DFT results

ordered In2S0.5Se2.5, free-standing 2D crystal by DFT (PBE) → harmonic mean of the directional hole effective masses 0.447 m_e
Ba2 Eu1 O6 W1 [C2/m] by PBE+U → largest on-site spin moment 6.690 μB
face-centered cubic copper by DFT (r2SCAN) → electronic DOS in a window of about ±0.2 eV centered on the Fermi energy 0.283 states/eV per atom, average vF 11.51 10⁵ m/s, shear modulus (VRH average) 57.33 GPa, Hill-averaged Young's modulus 153.8 GPa, elastic stiffness coefficient c11 200.1 GPa, elastic stiffness coefficient c12 142.5 GPa; vs experimental value: shear modulus 44 GPa (approximate value), Young's modulus 130 GPa (soft), C11 171 GPa (single crystal, 298 K), C12 121.4 GPa (fcc)
hafnium ditelluride [P-3m1] by PBE+D3(BJ) → a 3.889 Å, c-axis lattice parameter 6.567 Å, D_calc 8.375 g/cm³, avg. NN distance rNN 2.872 Å, shortest Te–neighbor distance in the first coordination shell 2.872 Å, longest Te–neighbour distance in the first coordination sphere 2.872 Å; vs experimental value: a = 3.951, c = 6.658 Å